Formula  Symmetry  Case  Theory  Remark  Result  lab value
alpha-MoSi2  I4/mmm  -  MACE-MPA-0 (machine-learned potential)  without LO-TO splitting  ω_max(Γ) 387 cm-1  highest zone-centre phonon 440 cm⁻¹ (Raman scattering)
AuBiMo2O6  Pmm2  -  PBE  -  D(E) averaged from about 0.2 eV below to about 0.2 eV above EF 0.410 states/eV per atom  -
Sn2Si3C2Ge3  R3m  -  PBEsol  -  D(E) averaged from about 0.2 eV below to about 0.2 eV above EF 0.147 states/eV per atom  -
C15 LaAl2  -  -  PBEsol  -  D(E) averaged from about 0.2 eV below to about 0.2 eV above EF 0.642 states/eV per atom; direction-averaged Drude plasma frequency 3.732 eV; orientation-averaged ρλ product 15.62 10⁻¹⁶ Ω m²  -
La2BiAl3O9  P-3m1  -  r²SCAN  -  cell volume per atom 11 A^3/atom  -
HfZrTi2O8  I-4  -  LDA  -  cell volume per atom 10 A^3/atom  -
ordered Si0.5Sn0.5  F-43m  -  PBE  -  cell volume per atom 28 A^3/atom  -
Ni3Ag3Sn2  Amm2  -1% biaxial strain in the (001) plane  AM05  -  D(E) averaged from about 0.2 eV below to about 0.2 eV above EF 0.582 states/eV per atom  -
ordered In0.75Ga0.25Te0.25Se0.75  P3m1  -  PET-OMat-S+D3(BJ) (machine-learned potential)  without LO-TO splitting  ω_max(Γ) 245 cm-1  -
Ag3Cu3SnGe  Pmm2  -  PBE  -  D(E) averaged from about 0.2 eV below to about 0.2 eV above EF 0.270 states/eV per atom  -
ordered CsTa0.5Nb0.5O3  Pmm2  -3.6% biaxial strain in the (001) plane  PBE  -  cell volume per atom 18 A^3/atom  -
InGa4AlN6  Cm  -1% uniaxial strain along [100]  GFN1-xTB (tight binding)  -  cell volume per atom 13 A^3/atom  -
PtPd2NiSi4  Pm  +1% biaxial strain in the (010) plane  SevenNet-0 (machine-learned potential)  -  strain energy per atom 0.656 meV/atom; mean in-plane stress (negative in compression) 0.735 GPa  -
Hg2Cd2O3Te  P4/mmm  -  MACE-MPA-0 (machine-learned potential)  -  softest optical mode frequency at q = 0 (negative if unstable) -157.4 cm-1  -
AlBNP  P3m1  -  PBE  -  softest optical mode frequency at q = 0 (negative if unstable) 184.0 cm-1  -
InTe  Fm-3m  -  r²SCAN  -  calculated energy gap 0.0 eV  InTe (I4/mcm): band gap 0.22 eV (polycrystal, optical absorption)
ordered Cd0.5Hg0.5I2  C2/m  -  PBE+D3(BJ)  without LO-TO splitting  ω_max(Γ) 123 cm-1  -
Cs3RbPt2Cl12  P-4m2  +6.75% shear strain between [001] and [100]  PBE  doubtful  electron effective mass 0.99 m0  -
HfMoS4  -  2D sheet, +0.75% biaxial strain in its plane  rev-vdW-DF2  -  work function 6.4 eV  -
NiFe  C2/m  +1.5% biaxial strain in the (100) plane, other dimensions held  PBE  -  D(E) averaged from about 0.2 eV below to about 0.2 eV above EF 0.878 states/eV per atom; mean magnitude of the group velocity on the Fermi surface 3.020 10⁵ m/s; spin polarisation near the Fermi level -63.62 %; largest single-site spin moment (m_max) 2.684 Bohr magnetons; strain energy per atom 6.439 meV/atom; mean in-plane stress (negative in compression) 6.104 GPa  unstrained Fe0.5Ni0.5 (alloy, Fm-3m): ordered moment 2.6 μB (for Fe, neutron diffraction and magnetometry)
ZrNb2MoN4  P-3m1  -  PET-OMAD-S (machine-learned potential)  -  softest optical mode frequency at q = 0 (negative if unstable) 116.1 cm-1  -
ordered AlAs0.75Sb0.25  Pmm2  -  LAK  -  calculated minimum direct band gap 1.522 eV  -
Rb2KInF6  Fm-3m  +3.6% biaxial strain in the (001) plane  PBE  -  electron effective mass 0.57 m0  -
SnGeS2  P4/mmm  -  PET-OMat-S (machine-learned potential)  -  cell volume per atom 23 A^3/atom  -
CdZnS2  P3m1  -1.5% biaxial strain in the (0001) plane  r²SCAN  -  softest optical mode frequency at q = 0 (negative if unstable) 28.24 cm-1; average ε∞ 5.514; direction-averaged n(0) 2.348  -
Al3PAsSb  Cm  +4.5% biaxial strain in the (001) plane, other dimensions held  PBEsol  doubtful  total (electronic + ionic) dielectric constant 13  -
La2RuAlO6  P4/mmm  at 3 GPa  PET-OMat-S (machine-learned potential)  -  cell volume per atom 12 A^3/atom  -
CrPS4  -  2D sheet, -1% biaxial strain in its plane  PBE  -  largest single-site spin moment (m_max) 3.111 Bohr magnetons  -
Ga6AsSb5  Cm  +1.5% shear strain between [001] and [010]  PET-MAD-S 1.6 (machine-learned potential)  -  strain energy per atom 0.361 meV/atom; shearing stress (τ) 0.300 GPa  -
ZrWN2  P-3m1  -  PBE  -  cell volume per atom 11 A^3/atom  -
FeCoGe2  P2_1  -  PBEsol  -  calculated energy gap 0.0 eV  -
TaCrMoC3  P3m1  +2% biaxial strain in the (0001) plane, other dimensions held  r²SCAN  -  D(E) averaged from about 0.2 eV below to about 0.2 eV above EF 0.464 states/eV per atom; spin polarisation near the Fermi level 17.61 %; largest single-site spin moment (m_max) 2.138 Bohr magnetons  -